Simulation summary

Calculations on Lu$_{4}$Ir$_{2}$AgAuC$_{2}$ in No. 139 with DFT-PBEsol yield a formation energy from the elements of -0.60 eV atom⁻¹. Calculations on Pt2Si in P-62m with rMS-RPBEl yield a formation energy from the elements of -0.65 eV atom⁻¹. As measured, Pt2Si (I4/mmm) has a formation enthalpy of -213 kJ/mol (298 K). With DFT-HSE06, we obtain for BaAu$_{5}$ in No. 216 a formation energy from the elements of -0.37 eV atom⁻¹. Calculations on TaPd$_{2}$ in No. 139 with RPA@r²SCAN yield a formation energy from the elements of -0.49 eV atom⁻¹. With DFT-r2SCAN, we obtain for Nb$_{3}$VGa$_{2}$C$_{2}$ in No. 156 a formation energy from the elements of -0.61 eV atom⁻¹. Calculations on chalcostibite CuSbS2 in Pnma with PET-MAD-S 1.6 (machine-learned potential) yield a formation energy from the elements of -0.34 eV atom⁻¹. As measured, CuSbS2 (Pnma) has a formation enthalpy of -126.9 kJ/mol (powder, 298 K, EMF with a Cu+ solid electrolyte). With AM05, we obtain for Au$_{2}$HgTe$_{2}$ in No. 59 (remark: doubtful: it includes the strain energy of another functional's geometry) a formation energy from the elements of 0.00 eV atom⁻¹. Calculations on FrAlO2 in Fd-3m with DFT-r2SCAN yield a formation energy from the elements of -2.70 eV atom⁻¹. Calculations on Au$_{2}$Ni$_{2}$AsP in No. 99 with MS-PBEl (remark: doubtful: it includes the strain energy of another functional's geometry) yield a formation energy from the elements of -0.04 eV atom⁻¹. Calculations on Sr$_{4}$Au$_{4}$BiSb$_{3}$ in No. 215 with DFT-HSE06 yield a formation energy from the elements of -0.81 eV atom⁻¹. Calculations on YRu$_{2}$P$_{2}$ in No. 139 with DFT-PBEsol yield a formation energy from the elements of -1.12 eV atom⁻¹. Calculations on Ti$_{2}$As in No. 129 with DFT-r2SCAN yield a formation energy from the elements of -0.94 eV atom⁻¹. With DFT-r2SCAN, we obtain for TaFePtPd in No. 119 a formation energy from the elements of -0.36 eV atom⁻¹. Calculations on Y$_{3}$IrAg$_{2}$ in No. 164 with PET-OMAD-S (machine-learned potential) yield a formation energy from the elements of -0.52 eV atom⁻¹. With TM, we obtain for Sc$_{4}$Al$_{3}$GaO$_{12}$ in No. 2 a formation energy from the elements of -3.24 eV atom⁻¹. Calculations on WPt$_{5}$ in No. 155 with DFT-PBEsol yield a formation energy from the elements of -0.18 eV atom⁻¹.